Q: What does PET-OMat-S (machine-learned potential) give for Nb3W2Mo3 [Immm] (-2% biaxial strain in the (001) plane)?
A: The volume is 16.4 Å³ per atom.

Q: What does rev-vdW-DF2 give for trigonal In1 S1 Sb1 Se2 [P3m1] (uniaxially strained by -1% along [11$\bar{2}$0])?
A: The volume is 25.5 Å³ per atom.

Task: estimate the LDA result for cubic Ba1 Mg1 O6 Ta1 Y1 [F$\bar{4}$3m].
Answer: volume 12.2 Å³ per atom

As measured, C5H7N11O6 (P-1) at ambient pressure has a volume of 9.97 Å³/atom (150 K, diffraction).
Task: estimate the rVV10 result for triclinic C$_5$H$_7$N$_{11}$O$_6$ [P$\bar{1}$] (under an applied pressure of 1 GPa).
Answer: volume 9.3 Å³ per atom

Q: What does r2SCAN+D3(BJ) give for SnGeS2Se2 [Cm]?
A: The volume is 22.9 Å³ per atom.

Task: estimate the PBEsol result for Ru4Cu3Al3 [Cm].
Answer: volume 13.0 Å³ per atom

Task: estimate the HSEsol+SOC result for rhombohedral ordered Mo$_{1.5}$W$_{1.5}$Si [R32] ((0001)-plane biaxial strain: +1%).
Answer: volume 14.5 Å³ per atom

Q: What does PBEsol give for hexagonal Ag1 Hf3 Sb2 Zr3 [P$\bar{6}$2m]?
A: The volume is 21.2 Å³ per atom.

Experimentally, unstrained CsPbBr3 (Pnma) has a volume of 39.83 Å³/atom (diffraction).
Task: estimate the N12 result for CsPbBr3 [Cmcm] (-1% uniaxial strain along [100]).
Answer: volume 39.3 Å³ per atom

Q: What does r²SCAN give for orthorhombic Al1 Hf2 Zn1 [Pmmm]?
A: The volume is 18.2 Å³ per atom.

Task: estimate the r²SCAN result for La2Ir3GaSi4 [P-4m2] (at 6 GPa).
Answer: volume 17.4 Å³ per atom

As measured, Na2UO4 (Pccn) has a volume of 14.49 Å³/atom (diffraction).
Task: estimate the MACE-MPA-0 (machine-learned potential) result for orthorhombic Na$_2$UO$_4$ (sodium monouranate) [Cmmm].
Answer: volume 16.4 Å³ per atom

Q: What does SevenNet-l3i5+D3(BJ) (machine-learned potential) give for orthorhombic C1 Cl2 F3 I1 [Cmce] (remark: doubtful: it relaxed to a cell whose proportions differ from the given one's by over 8%)?
A: The volume is 20.8 Å³ per atom.

In the lab, unstrained Ti9O17 (P-1) shows a volume of 10.53 Å³/atom (diffraction).
Task: estimate the PET-OMat-S (machine-learned potential) result for Ti9O17 [P-1] (+1% biaxial strain in the (010) plane).
Answer: volume 10.9 Å³ per atom

Q: What does PBEsol give for monoclinic Ba2 Ge1 Zn2 [C2/c]?
A: The volume is 27.3 Å³ per atom.

Q: What does r²SCAN give for cubic Ge1 Mn3 [Pm$\bar{3}$m] (uniaxially strained by -3% along [001]) (remark: doubtful)?
A: The volume is 13.4 Å³ per atom.

Q: What does SevenNet-l3i5 (machine-learned potential) give for BaGa2GeO6 [R-3]?
A: The volume is 14.5 Å³ per atom.

Task: estimate the SevenNet-l3i5 (machine-learned potential) result for orthorhombic Mg1 Sc3 Se1 [Cmcm] (remark: doubtful: it relaxed to a cell whose proportions differ from the given one's by over 8%).
Answer: volume 22.9 Å³ per atom

Task: estimate the PBEsol result for tetragonal At1 O4 Y3 [P4/mmm].
Answer: volume 17.8 Å³ per atom

Task: estimate the r²SCAN result for orthorhombic Ir2 Mg1 Ni1 Zn2 Zr3 [Amm2].
Answer: volume 17.0 Å³ per atom

Task: estimate the MACE-MPA-0 (machine-learned potential) result for orthorhombic Ag3 La2 Pt3 [Amm2].
Answer: volume 21.6 Å³ per atom

Task: estimate the r²SCAN result for monoclinic ordered BaCaCdAs$_{0.5}$P$_{0.5}$Bi [Cm].
Answer: volume 31.3 Å³ per atom

Q: What does HSE06 give for tetragonal Ag2 O2 Pt1 Se2 Sr2 [I4/mmm]?
A: The volume is 19.2 Å³ per atom.

Q: What does PET-OMat-S (machine-learned potential) give for Ti4IrNi3 [R-3m] (+0.8% biaxial strain in the (0001) plane)?
A: The volume is 14.1 Å³ per atom.